Simulation summary

| compound | symmetry | case | measured | method | remark | result |
|---|---|---|---|---|---|---|
| Pb2SeTe | R-3m | neutral Te-on-Se antisite, 32-atom cell | undoped PbSe0.5Te0.5 (alloy, Fm-3m): band gap 0.3 eV (300 K, optical gap) | PBE | - | calculated widest gap near the Fermi level 0.580 eV; calculated gap between filled and empty levels 0.580 eV |
| orthorhombic GeSi₂ | Imm2, No. 44 | neutral silicon-on-germanium antisite defect, supercell size: 30 atoms | - | PBE | - | calculated widest gap near the Fermi level 0.670 eV; calculated gap between filled and empty levels 0.670 eV |
| 4H-germanium carbide | - | neutral carbon vacancy (site 2 of 2), (0001)-oriented, in-plane biaxial strain of -2%, supercell size 32 atoms | - | HSE06+D3(BJ) | - | calculated widest gap near the Fermi level 0.303 eV; calculated gap between filled and empty levels 0.000 eV |
| BaSrF4 | R-3m | - | - | HSE06@PBE | - | calculated widest gap near the Fermi level 8.567 eV; calculated gap between filled and empty levels 8.567 eV |
| tetragonal CdGaInSe₄ | I4̄, No. 82 | zinc substitutional on gallium, substituted fraction x = 1/5 | - | r2SCAN | - | calculated widest gap near the Fermi level 1.522 eV; calculated gap between filled and empty levels 0.000 eV |
| rhombohedral ordered Ge₀.₁₂₅Si₀.₈₇₅C | R3m, No. 160 | nitrogen substitutional on carbon (site 2 of 8), 4.17% N substitution | - | B3LYP | doubtful: the moment doesn't fit the electron count, so bands are partly filled on this k-mesh | calculated widest gap near the Fermi level 2.479 eV; calculated gap between filled and empty levels 0.000 eV; net spin moment of the cell 0.778 μB; largest spin moment on one atom 0.031 μB |
| monoclinic AlGaN₄ScY | Pm, No. 6 | neutral yttrium-on-scandium antisite defect, supercell size: 32 atoms | - | r2SCAN+D3(BJ)-ATM | - | calculated widest gap near the Fermi level 2.158 eV; calculated gap between filled and empty levels 2.158 eV |
| rhombohedral AuNa₃S₂ | R3̄c, No. 167 | - | - | PBE | - | calculated widest gap near the Fermi level 2.428 eV; calculated gap between filled and empty levels 2.428 eV |
| trigonal Cl₃K₂Na | P3̄m1, No. 164 | - | - | revPBE+D3(BJ) | - | calculated widest gap near the Fermi level 5.275 eV; calculated gap between filled and empty levels 5.275 eV |
| hexagonal WO₂ (tungsten dioxide) | P6₃/mmc, No. 194 | - | - | revTPSS | - | calculated widest gap near the Fermi level 1.019 eV; calculated gap between filled and empty levels 1.019 eV |
| SiO2 | P1 | B substituting for Si (site 3 of 4), 1 in 16 | undoped SiO2 (quartz, P3121): band gap 9.0 eV (approximate) | HSE06@PBE | - | calculated widest gap near the Fermi level 5.732 eV; calculated gap between filled and empty levels 1.615 eV; net spin moment of the cell 1 μB; largest spin moment on one atom 0.236 μB |
| diamond cubic silicon | - | boron at a substitutional site, substituted fraction x = 1/32 | undoped Si (diamond structure, Fd-3m): band gap 1.12 eV | PBEsol | - | calculated widest gap near the Fermi level 0.440 eV; calculated gap between filled and empty levels 0.000 eV |
| cubic C (carbon) | Ia3̄, No. 206 | tin at a substitutional site, substituted fraction x = 1/32 | undoped C (diamond, Fd-3m): band gap 5.4 eV (300 K) | PBEsol | - | calculated widest gap near the Fermi level 1.523 eV; calculated gap between filled and empty levels 1.523 eV |
| orthorhombic perovskite potassium niobate | - | neutral interstitial hydrogen, supercell size: 30 atoms | - | r2SCAN | - | calculated widest gap near the Fermi level 2.142 eV; calculated gap between filled and empty levels 0.000 eV |
| 8H-zinc sulphide | P6₃mc, No. 186 | chlorine substitutional on sulfur (site 2 of 4), substituted fraction x = 1/24 | undoped ZnS (8H, P63mc): band gap 3.83 eV | PBE | - | calculated widest gap near the Fermi level 1.697 eV; calculated gap between filled and empty levels 0.000 eV |
| monoclinic Al₃AsSb₂ | Cm, No. 8 | - | - | PBE | - | calculated widest gap near the Fermi level 1.060 eV; calculated gap between filled and empty levels 1.060 eV |
| monoclinic As₃Ga₂In₃Sb₂ | Cm, No. 8 | - | - | PBE0 | - | calculated widest gap near the Fermi level 0.727 eV; calculated gap between filled and empty levels 0.727 eV |
| trigonal GeSi₁₁ | P3m1, No. 156 | - | - | rVV10 | - | calculated widest gap near the Fermi level 0.450 eV; calculated gap between filled and empty levels 0.450 eV |
| bütschliite C₂CaK₂O₆ | - | - | - | revPBE+D3(BJ) | - | calculated widest gap near the Fermi level 4.617 eV; calculated gap between filled and empty levels 4.617 eV |
| Li2O | Fm-3m | neutral O vacancy, 24-atom cell | undoped Li2O (Fm-3m): band gap 8.0 eV (single crystal) | SCAN | doubtful | calculated widest gap near the Fermi level 2.500 eV |
| Li4SrS2Br2 | P4/mmm | - | - | HSE06@PBE | - | calculated widest gap near the Fermi level 3.814 eV; calculated gap between filled and empty levels 3.814 eV |
| chalcopyrite-type N₂NaP | - | - | - | PBE0@PBE | - | calculated widest gap near the Fermi level 6.888 eV; calculated gap between filled and empty levels 6.888 eV |
| monoclinic ordered Mg₀.₂Zn₀.₈O | Cm, No. 8 | - | Mg0.2Zn0.8O (alloy, wurtzite, P63mc): optical gap 3.75 eV (film, 300 K, nominal composition, Mg fraction 0.1725 by EDX, Tauc plot of absorption) | HSE06@PBE | - | calculated widest gap near the Fermi level 2.904 eV; calculated gap between filled and empty levels 2.904 eV |
| tetragonal ZrGeO₄ (zirconium germanate) | I4₁/a, No. 88 | neutral germanium vacancy, supercell size: 24 atoms | - | HSE06@PBE | doubtful | calculated widest gap near the Fermi level 3.435 eV; net spin moment of the cell 4 μB; largest spin moment on one atom 0.427 μB |
| thortveitite-type yttrium pyrosilicate | - | - | - | HSE06@PBE | - | calculated widest gap near the Fermi level 6.692 eV; calculated gap between filled and empty levels 6.692 eV |
| trigonal MoSeTe₃W | P3m1, No. 156 | neutral selenium-on-tellurium antisite defect (site 2 of 3), supercell size: 24 atoms | - | rev-vdW-DF2 | - | calculated widest gap near the Fermi level 0.509 eV; calculated gap between filled and empty levels 0.509 eV |
| w-boron nitride | P6₃mc, No. 186 | neutral interstitial oxygen, supercell size: 36 atoms | undoped BN (hexagonal, P63/mmc): band gap 6.4 eV (approximate) | HSE06 | - | calculated widest gap near the Fermi level 5.593 eV; calculated gap between filled and empty levels 5.593 eV |
| monoclinic ordered InP₀.₃₇₅As₀.₆₂₅ | P2, No. 3 | - | - | r2SCAN | - | calculated widest gap near the Fermi level 0.421 eV; calculated gap between filled and empty levels 0.421 eV |
| monoclinic GeO₆Si₂ | C2, No. 5 | neutral germanium vacancy, supercell size: 36 atoms | - | SCAN | - | calculated widest gap near the Fermi level 3.036 eV; calculated gap between filled and empty levels 0.238 eV |
| rhombohedral InN₄ScY₂ | R3m, No. 160 | neutral yttrium-on-indium antisite defect, supercell size: 32 atoms | - | PBE | - | calculated widest gap near the Fermi level 0.750 eV; calculated gap between filled and empty levels 0.750 eV |
| anhydrite (calcium sulfate) | Cmcm, No. 63 | - | - | PBEsol | - | calculated widest gap near the Fermi level 6.058 eV; calculated gap between filled and empty levels 6.058 eV |
| monoclinic Cd₃Ga₂O₆ | Cm, No. 8 | neutral oxygen vacancy (site 2 of 6), supercell size: 33 atoms | - | PBE0 | - | calculated widest gap near the Fermi level 2.217 eV; calculated gap between filled and empty levels 2.217 eV |